Crystal	Symmetry	Case	Functional	Remark	Result	experiment
NaC	Immm	Ba substituting for Na, 1 in 16	r2SCAN0	doubtful: the moment doesn't fit the electron count, so bands are partly filled on this k-mesh	computed maximum gap around the Fermi energy 4.162 eV; computed gap between the highest occupied and lowest unoccupied levels 0.000 eV; total spin moment m$_s$ of the cell 0.750 μB; largest on-site spin moment 0.062 μB	-
Al3 Co2 Nb1(110) surface	P4/mmm	6.0 Å film	MS-PBEl	doubtful: it includes the strain energy of another functional's geometry	surface energy per unit area 2.32 J/m2	-
Fe1 Ga1 Mn1 V1(110) surface	F$\bar{4}$3m	8.0 Å film	r²SCAN	doubtful	surface energy per unit area 1.73 J/m2	-
Fe1 Mo3 S4	P$\bar{1}$	-	GGA-PBEsol	-	V/N 16.0 Å3/atom	volume 16.79 Å³/atom (diffraction)
YAlO3	Pnma	Pd substituting for Al, 25% Pd	r²SCAN	-	total spin moment m$_s$ of the cell 1 μB; largest on-site spin moment 0.601 μB	-
Cd2 Mg1 S5 Zn2(010) surface	Cm	5.9 Å film	GGA-PBEsol	-	computed direct band gap 2.253 eV	-
As4 Cu1 Pd1 Sr2(110) surface	Amm2	7.9 Å film	vdW-DF3-opt1	doubtful: it includes the strain energy of another functional's geometry	surface energy per unit area 0.88 J/m2	-
YScSe2	R3m	(11-20) surface, 5.7 Å film	r²SCAN	-	WF 3.09 eV	-